Computed values

Formula, Symmetry, System, Theory, Result, experiment
AgAlO2, -, "(100) film, about 11 Å thick", HSE12+SOC, theoretical smallest direct gap 2.605 eV, -
SrCuBiSe3, P21/m, -, HISS+SOC, theoretical smallest direct gap 1.154 eV, -
In6HgTe4, P-1, "(110) surface, 4.0 Å film", r2SCAN+SOC, theoretical smallest direct gap 1.047 eV, -
Ba2CdZnO2S2(11-20) surface, P3m1, d_slab = 4.1 Å, HSE06, theoretical smallest direct gap 3.538 eV, -
BiSeBr, P3m1, "sheet, layer number N = 1", HSE06+D3, theoretical smallest direct gap 2.619 eV; hole mass (harmonic mean over directions) 0.869 m_e, "BiSeBr (Pnma): smallest direct gap = 1.54 eV (film, room-temperature photoluminescence peak)"
MgCd4Se5, -, "(010) film, around 9 Å thick, {110} surface in the parent cubic setting, substitutional S on the outermost Se sites", PBEsol, theoretical smallest direct gap 1.625 eV, -
SnPtO4, C2/m, -, sX-LDA, theoretical smallest direct gap 3.947 eV, -
HgZn4Te5(100) surface, I-4m2, d_slab = 6.5 Å, HSE06, theoretical smallest direct gap 2.094 eV, -
ThCuAsO(100) surface, P4/nmm, d_slab = 7.9 Å, N12-SX, theoretical smallest direct gap 0.576 eV, -
AuBiO2, P21/m, "(001) surface, 11.8 Å film", HISS, theoretical smallest direct gap 3.142 eV, -
CdSnGe2O6(001) surface, C2/c, d_slab = 10.5 Å, PBEsol, theoretical smallest direct gap 1.652 eV, -
InAl2B2As5, Cm, -, HISS, theoretical smallest direct gap 1.085 eV; hole mass (harmonic mean over directions) 0.348 m_e, -
γ-CuI(110) surface, -, d_slab = 8.4 Å, r2SCAN, theoretical smallest direct gap 2.133 eV, "bulk CuI (γ, F-43m): band gap = 3.1 eV (direct)"
CoTeI, P21/m, "sheet, N = 2 layers", rev-vdW-DF2, theoretical smallest direct gap 0.630 eV, -
low-temperature orthorhombic NaCN(001) surface, Pmmn, d_slab = 4.9 Å, LDA, theoretical smallest direct gap 5.309 eV, -
Ga5As4Sb(100) surface, I-4, d_slab = 9.1 Å, PBEsol, theoretical smallest direct gap 0.917 eV, -
YInSe2(11-20) surface, R3m, d_slab = 6.1 Å, HSE06, theoretical smallest direct gap 2.045 eV, -
Sr3CaS4(110) surface, P4/mmm, d_slab = 5.9 Å, HSE06, theoretical smallest direct gap 3.766 eV, -
Ga3Al2NP4, Cm, -, r2SCAN, theoretical smallest direct gap 1.253 eV, -
NaAg2TlSe2(11-20) surface, P-3m1, d_slab = 11.1 Å, HISS+SOC, theoretical smallest direct gap 1.407 eV, -
In3Ga2As4Sb(010) surface, Cm, d_slab = 8.5 Å, HISS, theoretical smallest direct gap 1.848 eV, -
Cd4S3Te, R3m, "(11-20) surface, 4.2 Å film", HISS+SOC, theoretical smallest direct gap 3.285 eV, -
CaGa2SiN4(100) surface, I-42m, d_slab = 7.4 Å, HISS+SOC, theoretical smallest direct gap 1.668 eV, -
Sb6STe8, Cm, -, HSE06+D3, theoretical smallest direct gap 0.632 eV, -
BaPdTe, -, "(110) film, ~11 Å thick, indexed on the ordered crystal's axes, outermost Ba replaced by Ca", HSE06, theoretical smallest direct gap 1.219 eV, -
MgPtO3, R3c, -, BEEF-vdW, theoretical smallest direct gap 1.352 eV, -
Al5As3Sb2, R3m, -, PBEsol, theoretical smallest direct gap 0.570 eV, -
In2GaAs2Sb, I-4m2, "(100) surface, 4.3 Å film", HSEsol, theoretical smallest direct gap 1.238 eV, -
YBiO4(001) surface, P2/c, d_slab = 8.2 Å, HSE06, theoretical smallest direct gap 2.890 eV, -
MgZn2Se2Te(100) surface, Imm2, d_slab = 4.1 Å, HSE06, theoretical smallest direct gap 3.579 eV, -
NaLiTe, P4/nmm, -, HSE06, theoretical smallest direct gap 3.145 eV; hole mass (harmonic mean over directions) 0.492 m_e, -
TiS(110) surface, I41md, d_slab = 11.3 Å, r2SCAN, theoretical smallest direct gap 0.193 eV, -